Computed values

- trigonal TiPtS₃Se (P3m1): r2SCAN+D3(BJ) (remark: without LO-TO splitting) highest phonon wavenumber at q = 0 (without LO–TO splitting) 362 cm⁻¹
- NbV3O10 (Pm): DD-r2SCANH calculated E_gap 3.2 eV
- tetragonal Rh₄NiIrAl₆ (I4/mmm): HSE calculated E_gap 0.0 eV
- rhombohedral BaNiF₆ (R-3): GGA-PBEsol volume 14 Å^3/atom
- monoclinic Ag₂CdSiSe₃Te (Cm): GGA-PBEsol (remark: doubtful: the gap is so narrow that the bands may be inverted) average electron effective mass 0.06 m₀
- CrB-type ZrSi: r²SCAN ρ 5.623 g/cm^3, nearest-neighbor distance averaged over all atoms 2.591 Å, length of lattice vector a 3.768 Å, b lattice parameter 9.946 Å, cell parameter along the c axis 3.761 Å, mean bond length between the Zr site and its 7 nearest neighbours 2.793 Å; vs expt.: a = 3.752, b = 9.9, c = 3.749 Å (powder, Debye-Scherrer X-ray diffraction, on the paper's own axes); ZrSi (phase not stated): density = 5.65 g/cm³ (X-ray density)
- Sc2CuO4 (P4/ncc): HSE (remark: not the ground state) formation enthalpy -2.8 eV/atom
- Fe2Bi2O7 (C2/m): r²SCAN (remark: doubtful; without LO-TO splitting) highest phonon wavenumber at q = 0 (without LO–TO splitting) 657 cm⁻¹